- Li₂GaAlO₄(010) in C2/m, 4.3 Å film: DFT-PBEsol E_vac − E_VBM 5.37 eV
- ZrCuSi₂ in P4/nmm, neutral Zr self-interstitial, 32-atom cell: DFT-PBEsol maximum host-atom displacement 2.069 Å
- PdTe₂ in Pa-3, neutral missing Te atom, 24-atom cell: rev-vdW-DF2 average displacement of first-nearest-neighbor atoms away from the defect site -0.016 Å, maximum host-atom displacement 0.256 Å
- Cu3Au-type AuAg₃, substitutional Ga on the Au site, 1 in 8: MACE-MPA-0 (machine-learned potential) ΔE_sub 0.06 eV
- AgO4I in I-42m, (110) surface, 14.7 Å film: HSE06@PBE theoretical energy band gap 1.97 eV [experiment: bulk AgO4I (I41/a): band gap 1.69 eV (direct)]
- WSTe, 2D sheet: GLLB-SC theoretical energy band gap 1.62 eV
- LiZn, (111)-cut slab, about 14 Å thick, with Pd for the outermost Li: DFT-PBE E_vac − EF 4.58 eV
- Bi₂Sb₂SeTe₅(010) in Cm, 4.3 Å film: DFT-PBEsol mean nearest-neighbour distance 2.761 Å, slab thickness d between the centres of the outermost atoms 4.061 Å, shortest interatomic distance d_min 2.567 Å
- ordered Ga₀.₅Al₀.₅P(11-20) in P3m1, 5.8 Å film: PW91 E_vac − E_VBM 5.69 eV
- wurtzite GaAs in P6₃mc: DFT-PBEsol V/N 22.6 A^3/atom [experiment: GaAs (F-43m): volume 22.59 Å³/atom (diffraction)]
- Ti₄C₃N(11-20) in R-3m, 6.0 Å film: DFT-PBEsol specific surface energy 3.71 J m-2
- W₃MoS₂Se₆ in P3m1, substitutional As on the S site (next to 3 Mo), 1 in 6: GFN1-xTB (tight binding) theoretical largest energy gap near the Fermi level 0.373 eV, theoretical occupied-unoccupied gap 0.000 eV
- Bi₂Sb₄Se₃Te₆ in C2/m, 2D sheet, 2 layers: PBE+D3(BJ) E_vac − E_VBM 4.86 eV
- orthorhombic GeS in Pnma, 2D sheet, 5 layers: DFT (LDA) (remark: doubtful) cleavage energy Ecl 0.47 J m-2
- Bi₂O₂Se in I4/mmm, substitutional Pb on the Bi site, 10% Pb: DFT-PBE (remark: doubtful: the moment doesn't fit the electron count, so bands are partly filled on this k-mesh) M_tot per cell 0.778 μ_B, max. atomic spin moment ms 0.098 μ_B
- HfTa₂Ge₄Si₂ in P2: PET-OMat-S (machine-learned potential) Hill shear modulus 96.65 GPa, modulus of elasticity (Hill average) 238.3 GPa, highest Γ-point phonon frequency of the simulation cell 358.9 cm^-1, alloy formation enthalpy from the C222 parent compounds Ta₃Ge₄Si₂ and Hf₃Ge₄Si₂ -3.291 meV/atom